Calculated properties

C4H6N2Te2Ge [Pmmn], at 4 GPa; r2SCAN+D3(BJ); volume 12.7 Å³/atom
W2ReS4Se2 [Cm, no. 8], at 2 GPa; r2SCAN+D3(BJ); volume 18.0 Å³/atom
CsCl-type LaIn [Pm-3m, no. 221]; BEEF-vdW; volume 31.6 Å³/atom
osmium(IV) chloride (OsCl4) [Cmmm, no. 65]; HSE06+D3; volume 25.2 Å³/atom
Ba2AuCuAs2 [P-6m2, no. 187], at 4 GPa; DFT-r2SCAN; volume 24.9 Å³/atom
HfTiZr2O2 [P1, no. 1], at 6 GPa; DFT-r2SCAN; volume 14.5 Å³/atom
scandium monotelluride (ScTe) [P63/mmc, no. 194]; GAM; volume 26.2 Å³/atom [experiment: volume 24.71 Å³/atom (293 K, diffraction)]
Hf6MoCu [Pmmm]; HISS; volume 20.4 Å³/atom